Within DFT (PBEsol), In2GaP3 [I-4m2] is found to have an energy of formation of -0.25 eV per atom.

ordered Al0.5Ga0.5N [P3m1, No. 156] (using the AlInN2 cell parameters) was studied in MS2, where its calculated smallest direct gap equals 1.636 eV.

Within MACE-MPA-0 (machine-learned potential), InGa2AlS6 [Cm] is found to have a lowest optical phonon at the zone centre (negative if imaginary) of 48.87 cm⁻¹.

Within SevenNet-l3i5+D3(BJ) (machine-learned potential), the lanthanum scandium aluminum oxide La2ScAlO6 [R-3, No. 148] (remark: without LO-TO splitting) is found to have a top optical phonon of 718 cm⁻¹.

Hf4ZrN5 [R-3m] was studied in revTPSS (remark: doubtful: it includes the strain energy of another functional's geometry), where its energy of formation equals -1.86 eV per atom.

the Pr-Mn-Co compound PrMnCo [Ima2, No. 46] was studied in DFT (PBE), where its calculated band gap equals 0.00 eV.

Within DFT (PBEsol), Ga2NP [P-6m2, No. 187] (remark: doubtful: it includes the strain energy of another functional's geometry) is found to have an energy of formation of 0.51 eV per atom.

Within PET-MAD-S 1.6 (machine-learned potential), cotunnite (Cl2Pb) is found to have a volume of 26.8 Å³ per atom. When it is measured, the volume is 25.91 Å³/atom (diffraction).

Within PBE+D3(BJ), BiAsSb6Se12 [Pm] (-1% biaxial strain in the (001) plane) is found to have a lattice constant a of 6.891 Å, a lattice constant b of 3.965 Å, a lattice constant c of 19.01 Å, a density of 6.319 g/cm³, a mean distance to the nearest neighbour of 2.782 Å and a shortest distance from Bi to its first shell of neighbours of 2.882 Å.

Within PET-OMat-S (machine-learned potential), Cs2AuTlI6 [P4/mmm] is found to have a bulk modulus of 12 GPa.

Within DFT (PBE), ordered Al0.25Ga0.75Bi [P-43m, No. 215] is found to have an energy of formation of 0.02 eV per atom.

Within PET-MAD-S 1.6 (machine-learned potential), LaCuAl3 [I4mm] is found to have a lowest optical phonon at the zone centre (negative if imaginary) of 98.17 cm⁻¹.

the silver lead oxide Ag2PbO2 [C2/c, No. 15] was studied in r2SCAN meta-GGA, where its mean electron mass equals 0.53 electron masses.

PbSi6C7 [R3m] was studied in r2SCAN+rVV10, where its hole mass (harmonic mean over directions) equals 0.627 m_e.

Within PBE+D3(BJ), Al8Te4Se3S [P3m1] is found to have a hole mass (harmonic mean over directions) of 0.349 m_e.

Within DFT (PBE), diamond (C) (under biaxial strain of -0.5% in the (111) plane) (remark: without LO-TO splitting) is found to have a top optical phonon of 1311 cm⁻¹. When unstrained C (diamond, Fd-3m) is measured, the highest zone-centre phonon is 1332.3 cm⁻¹ (triply degenerate, only first-order mode, Raman).

the barium titanium tantalum oxide Ba2TiTaO6 [P4/mmm, No. 123] was studied in SevenNet-l3i5 (machine-learned potential), where its volume equals 13.7 Å³ per atom.

ordered MgSe0.25Te0.75 [P3m1, No. 156] (under biaxial strain of -1.5% in the (0001) plane) was studied in PW91, where its volume equals 32.4 Å³ per atom.

Within DFT (PBEsol), the Cu-Al-Zn-Bi compound Cu12AlZnBi2 [P-6m2, No. 187] (uniaxially strained by -2.4% along [11-20]) is found to have a lattice constant c of 8.441 Å, a density of 9.705 g/cm³, a mean distance to the nearest neighbour of 2.549 Å, a shortest distance from Al to its first shell of neighbours of 2.623 Å, a longest distance from Al to its first shell of neighbours of 2.771 Å and a mean transverse strain of 0.934 %.

the La-Co-Cu compound La2Co3Cu3 [Pmmm, No. 47] (under biaxial strain of -1.2% in the (001) plane) was studied in DFT-LDA (remark: doubtful), where its strain normal to the (001) plane equals 1.428 %.

ordered Sb2Se0.5Te2.5 [P1, No. 1] was studied in r2SCAN meta-GGA (remark: doubtful: the gap is so narrow that the bands may be inverted), where its mean electron mass equals 0.20 electron masses.

Ga2PAs [P3m1] was studied in DFT-LDA, where its shear modulus (Hill average) equals 49.96 GPa, its Young's modulus (Hill average) equals 124.5 GPa, its elastic constant C11 equals 155.4 GPa, its elastic constant C12 equals 52.37 GPa and its elastic constant C13 equals 34.67 GPa.

Ge2O6Sn [C222, No. 21] (using the TiGe2O6 cell parameters) was studied in PBE0, where its calculated smallest direct gap equals 5.302 eV.

Within SevenNet-0 (machine-learned potential), TiNbO4 [I41/a] (remark: without LO-TO splitting) is found to have a top optical phonon of 590 cm⁻¹.

W4Ta3 [I4mm] was studied in MACE-MPA-0 (machine-learned potential), where its lowest optical phonon at the zone centre (negative if imaginary) equals 22.44 cm⁻¹.

the aluminum hafnium carbide Al4HfC4 [P-3m1, No. 164] was studied in DFT (PBE), where its density equals 5.192 g/cm³, its mean distance to the nearest neighbour equals 2.048 Å, its lattice constant a equals 3.345 Å, its lattice constant c equals 22.07 Å and its mean distance from the Hf site to its 6 nearest neighbours equals 2.360 Å.

A two-dimensional (2D) nanosheet of PtS2Se2Zr (uniaxial strain of +0.75% in the sheet plane, transverse to the shortest primitive vector) was studied in HSE06@PBE, where its calculated band gap equals 1.21 eV.

Within DFT (PBEsol), the Co-Pt-Ni compound Co9PtNi2 [P4/mmm, No. 123] (under biaxial strain of +4.5% in the (001) plane) is found to have a strain normal to the (001) plane of -5.618 %.

Within PW91, the silver telluride AgTe [F-43m, No. 216] (remark: doubtful: it includes the strain energy of another functional's geometry) is found to have an energy of formation of 0.06 eV per atom.

WMoS2Te2 [P-6m2] (at 6 GPa) was studied in PBE+D3(BJ) (remark: doubtful: the gap is so narrow that the bands may be crossed or inverted), where its calculated smallest direct gap equals 0.579 eV.

Within SevenNet-l3i5 (machine-learned potential), Pb3HfZr2O9 [P4/mmm] is found to have a volume of 14.7 Å³ per atom.

Within DFT (PBEsol), the yttrium gold silicide YAu2Si2 [I4/mmm, No. 139] is found to have a volume of 18.0 Å³ per atom.